Calculated properties

According to PBEsol, As3Ga2In in Pm (Pm-ordered, unlike-pair fraction 44%) has a cell volume per atom of 24.5 Å³/atom. According to LDA, CNNbTa in R3m (+1.5% biaxial strain parallel to (11-20)) has a cell volume per atom of 10.9 Å³/atom. According to r2SCAN, hafnium silicate in P21 has an electron effective mass m* of 0.64 m₀. At the r²SCAN+rVV10 level, hcp Cu in P63/mmc (-1.6% biaxial strain in the (0001) plane) shows a D(E) averaged from about 0.2 eV below to about 0.2 eV above E_F of 0.307 states/eV per atom, a ⟨v_F⟩ of 10.56 10⁵ m/s, an energy relative to the unstrained structure of 6.780 meV per atom and a half-trace of the in-plane stress tensor (compression negative) of -5.619 GPa. At the SCAN level, GeSi in P63/mmc shows a cell volume per atom of 17.8 Å³/atom. According to PBEsol, GeN4Si2 in P1 (-0.5% axial strain in the [010] direction) (remark: without LO-TO splitting) has a highest optical phonon frequency at Γ of 1001 1/cm. According to PBE, O6Pb2SnTi in P4mm has a formation energy of -1.86 eV atom⁻¹. At the PBE+D3(BJ) level, VMn3O8 in R-3m shows a lattice parameter a of 5.777 Å, a lattice constant c of 13.63 Å, a theoretical density of 4.347 g/cm³, a mean nearest-neighbor separation of 1.920 Å, a shortest V–X distance (X in the first shell) of 1.928 Å and a maximum distance from V to its first-shell neighbors of 1.928 Å. At the PET-MAD-S 1.6 (machine-learned potential) level, AlGa2N3 in P3m1 (+2% biaxial strain parallel to (0001)) shows a lowest q = 0 optical phonon frequency ν_opt (minus sign if imaginary) of 129.2 1/cm. According to SevenNet-l3i5 (machine-learned potential), NbO3Pb in Pm-3m (remark: without LO-TO splitting) has a highest optical phonon frequency at Γ of 471 1/cm. At the MACE-MPA-0 (machine-learned potential) level, CuNaO in P4/mmm shows a G_VRH of 34.45 GPa, a polycrystalline Young's modulus (Hill) of 85.77 GPa, an ω_max(Γ) of the simulation cell of 715.5 1/cm, a Poisson's ratio from the Hill-averaged bulk and shear moduli of 0.245, a polycrystalline P-wave velocity of 5.190 km s⁻¹ and a transverse sound velocity v_t of the polycrystalline aggregate of 3.017 km s⁻¹. According to PBEsol, Co4GeNi in P-6m2 (at 7.5 gigapascals) has a cell volume per atom of 10.6 Å³/atom. According to PET-OMat-S (machine-learned potential), CaNi2 in Fd-3m (on the lattice of CaPd2) has a G_VRH of 21.06 GPa, a polycrystalline Young's modulus (Hill) of 44.20 GPa, an elastic constant C11 of 41.33 GPa, an elastic constant C12 of 3.86 GPa, an elastic constant C44 of 22.77 GPa and a Poisson's ratio from the Hill-averaged bulk and shear moduli of 0.049. At the LDA (VWN) level, CHfN2Nb2 in P-3m1 (using the TiNb2CN2 cell parameters) shows a calculated energy gap of 0.00 eV. According to PBEsol, rutile-type iridium oxide (-4.5% axial strain in the [001] direction) has a D(E) averaged from about 0.2 eV below to about 0.2 eV above E_F of 0.476 states/eV per atom, an energy relative to the unstrained structure of 33.13 meV per atom and a uniaxial tensile stress (negative in compression) of -20.97 GPa. According to CHGNet 0.3.0 (machine-learned potential), CuAu-I ordered As2GaIn in P-4m2 (ε_biax = +1.6% in the (001) plane, all other strains zero) (remark: without LO-TO splitting) has a highest optical phonon frequency at Γ of 168 1/cm. According to WC, PbZnSiSe4 in I-4 (remark: doubtful: it includes the strain energy of another functional's geometry) has a formation energy of -0.38 eV atom⁻¹. Experimentally, Pt (Fm-3m) has a volume of 15.09 Å³/atom (diffraction). At the EAM (force field) level, Pt in Fm-3m shows a cell volume per atom of 15.1 Å³/atom. At the MACE-MPA-0 (machine-learned potential) level, Cr7Ta6 in R-3m shows an elastic constant C44 of 57.42 GPa. At the PBEsol level, GePt2Si in Pmc21 (+0.8% axial strain in the [100] direction) shows a D(E) averaged from about 0.2 eV below to about 0.2 eV above E_F of 0.231 states/eV per atom, an energy relative to the unstrained structure of 0.425 meV per atom and a uniaxial tensile stress (negative in compression) of 1.103 GPa. According to PW91, AgCuIn in Imma (using the AgCuHg cell parameters) has a D(E) averaged from about 0.2 eV below to about 0.2 eV above E_F of 0.325 states/eV per atom. According to PBEsol, Ge2Si3Sn in P3m1 has a formation energy of 0.09 eV atom⁻¹. At the LDA level, FeMn3Si4 in R3 (+4.5% shear deformation between [1-100] and [0001]) shows a magnetic moment of 0.35 μ_B/atom. According to PBEsol, AsClMnPd in P3m1 (at 4 gigapascals) (remark: doubtful) has a D(E) averaged from about 0.2 eV below to about 0.2 eV above E_F of 0.306 states/eV per atom and a spin polarization near E_F of -20.92 %.